Calculations on Sr2MnCoO6 in P4/mmm (-2% uniaxial strain along [110]) with GGA-PBEsol yield a net moment of 0.5 μB/atom.

With PET-OMAD-S (machine-learned potential), we obtain for Ga2AlP2As in P3m1 an energy of formation of -0.4 eV/atom.

With GGA-PBEsol, we obtain for La2ScAlO6 in R-3 a lattice constant a of 5.556 Å, a lattice constant c of 13.36 Å, a density of 6.218 g/cm³ and a mean distance to the nearest neighbour of 2.024 Å.

With GGA-PBE, we obtain for MgZn4O5 in R3m (+1.5% biaxial strain in the (0001) plane) a strain normal to the (0001) plane of -1.113 %.

With PBE0@PBE, we obtain for GeSiO3 in Pm-3m a calculated smallest direct gap of 4.306 eV.

Calculations on zinc germanium nitride (ZnGeN2) in P3m1 with r²SCAN+SOC (remark: doubtful: it includes the strain energy of another functional's geometry) yield an energy relative to the Ima2 structure of -256.3 meV/atom.

Calculations on hexagonal YPdAl in P-62m with GGA-PBEsol yield a volume of 19 Å³/atom.

Calculations on KBiO3 in Pm-3m (on the lattice of KNbO3) with GGA-PBE (remark: doubtful) yield a density of states within about 0.2 eV of the Fermi level of 0.189 states/eV per atom.

Calculations on InGe in F-43m (at 4 GPa) with vdW-DF-C09 yield a density of states within about 0.2 eV of the Fermi level of 0.631 states/eV per atom, a mean Fermi velocity of 7.330 10⁵ m/s, an elastic constant C11 of 57.71 GPa, an elastic constant C12 of 68.64 GPa and an elastic constant C44 of -7.35 GPa.

In experiments on CaMg2Sb2 (P-3m1), the volume is 28.51 Å³/atom (diffraction). Calculations on CaMg2Sb2 in P-3m1 with MACE-MPA-0+D3(BJ) (machine-learned potential) yield a volume of 28 Å³/atom.

With B3LYP, we obtain for InGa3TeSe3 in P3m1 a calculated band gap of 0.9 eV.

Calculations on Ta3Ga in Pm-3n with PET-OMat-S (machine-learned potential) yield a lowest optical phonon at the zone centre (negative if imaginary) of 53.12 cm⁻¹.